Computed values

Compound	Symmetry	Case	experimental value	Method	Remark	Result
tetragonal CuFeSb	P4/nmm, #129	-	-	r²SCAN	-	cell volume per atom 15.9 Å3/atom
triclinic Te2O3F2	P-1, #2	-	-	r²SCAN	-	calculated band-gap energy 3.82 eV
monoclinic TiAu4	C2/m, #12	-	-	RPA@r²SCAN	-	E_f -0.23 eV/atom
tetragonal MoRu2Ni	P4/mmm, #123	-	-	PBEsol	-	θD from elastic constants 524.9 K
cubic CoNi3Se4	P-43m, #215	-0.5% biaxial strain in the (110) plane	-	HSE06	doubtful	calculated band-gap energy 0.00 eV
CsMg4SbAs2	P4/mmm	-	-	rSCAN	-	calculated minimum direct band gap 1.373 eV
monoclinic NaAgMnTe2	Cm, #8	at 1.5 GPa	-	N12-SX	-	net magnetization 0.00 μ_B/atom
C20H16Br2	P-1	+0.75% biaxial strain in the (001) plane	-	r²SCAN+D3(BJ)	doubtful	average electron effective mass 1.59 m₀
Ni3PtCu4	P2/m	-	-	PBEsol	-	net magnetization 0.02 μ_B/atom
tetragonal Rb2Sc2Sb2S	I4/mmm, #139	on the lattice of Rb2Sc2Bi2S	-	LDA	-	density of states N(E) averaged over approximately EF ± 0.2 eV 0.286 states/eV per atom
K2NaSbO4	I-4	-	-	PBEsol	without LO-TO splitting	highest phonon wavenumber at q = 0 (without LO–TO splitting) 710 cm⁻¹
C5H4N2O2	P21/m	at 2 GPa	C5H4N2O2 (P21/m) at ambient pressure: volume = 10.17 Å³/atom (293 K, diffraction)	r²SCAN+D3(BJ)	-	cell volume per atom 8.7 Å3/atom